Computed values

KSbS2 [C2/c], (001) surface, 11.9 Å film by PBE → calculated Eg (direct) 1.468 eV [expt.: bulk KSbS2 (C2/c): band gap 1.67 eV (polycrystal, 300 K, database entry flagged as not calculated)]